| Crystal | Space group | Case | Method | Remark | Result | experiment |
|---|---|---|---|---|---|---|
| CrSbS3 | - | sheet, +2.4% biaxial strain in its plane | HSE03 | doubtful: this k-mesh is coarse for a metal | electron work function 5.22 eV | - |
| moly disulfide | - | 2D slab, uniaxial ε = -1.5% along the shortest lattice translation | DFT (PBEsol) | - | wavenumber of the lowest-lying optical phonon at the Brillouin zone centre (negative if imaginary) 286.4 cm⁻¹ | - |
| trigonal La3FeO6 | #156 | - | SevenNet-l3i5 (machine-learned potential) | without LO-TO splitting | top zone-centre optical mode 616 cm⁻¹ | - |
| tetragonal BaTi3O6 | #123 | - | DFT (PBE) | - | average DOS within approximately ±0.2 eV of the Fermi level 0.361 states/eV per atom; near-EF spin polarization 56.89 %; maximum spin magnetic moment on a single atom 1.537 μB | - |
| tetragonal InGaS2 | #123 | - | WC | doubtful | mean Fermi velocity ⟨vF⟩ 8.066 10⁵ m/s | - |
| tetragonal Pb5S2Se2Te | #107 | - | DFT (PBEsol) | - | calculated bandgap energy 0.30 eV | - |
| rhombohedral BaAl2TiO6 | #155 | at p = 4.5 GPa | rigid-ion Morse (force field) | - | volume 10.8 Å³ per atom | - |
| hexagonal nickel monotelluride | - | - | PW91 | - | volume 18.9 Å³ per atom | volume = 18.15 Å³/atom (diffraction) |
| trigonal MnZnTe2 | #164 | - | PET-OMat-S (machine-learned potential) | not the ground state | E_form -0.14 eV atom⁻¹ | - |
| monoclinic Cd3Hg3S4Se2 | #8 | under uniaxial strain of -1.6% in the [100] direction | DFT (PBEsol) | - | volume 26.1 Å³ per atom | - |
| tetragonal Hf2ZrTiO8 | #111 | - | r²SCAN+rVV10 | - | calculated bandgap energy 3.83 eV | - |
| BiSbSeTe2 | P1 | - | PBE+D3(BJ) | doubtful: it relaxed to a cell whose proportions differ from the given one's by over 8% | volume 30.9 Å³ per atom | - |
| orthorhombic Cs2SiP2 | #72 | under uniaxial strain of -1% in the [010] direction | HSE06@PBE | - | calculated bandgap energy 2.08 eV | - |
| orthorhombic MgCdSSe | #25 | - | DFT (PBEsol) | - | calculated direct band gap 1.583 eV | - |
| orthorhombic WAg | #65 | - | AM05 | - | average DOS within approximately ±0.2 eV of the Fermi level 0.706 states/eV per atom; mean Fermi velocity ⟨vF⟩ 5.575 10⁵ m/s | - |
| rhombohedral InGa2AlO6 | #146 | shear strain of +2.25% between the [0001] and [11-20] directions | MACE-MPA-0 (machine-learned potential) | - | strain energy per atom 1.194 meV atom⁻¹; shear stress τ 1.635 GPa | - |